Task: estimate the r²SCAN+rVV10 result for Bi1 Br1 S1 in P4/nmm, tetragonal.
Answer: formation energy from the elements -0.5 eV atom⁻¹
As measured, Bi1 Br1 S1 (Pnma) has a formation enthalpy of -168 kJ/mol (give or take 0.02, at 298 K, from decomposition pressures).

Q: What does r²SCAN+U give for F6 Li1 V2 in P42/mnm, tetragonal?
A: The formation energy from the elements is -3.2 eV atom⁻¹.

Q: What does r²SCAN+D4 give for BN in P-6m2?
A: The formation energy from the elements is -1.4 eV atom⁻¹.
Measurements on BN (phase not stated) find a formation enthalpy of -254.4 kJ/mol (298 K).

Q: What does DFT (r2SCAN) give for NaCeNi2P2 in P-3m1?
A: The formation energy from the elements is -0.9 eV atom⁻¹.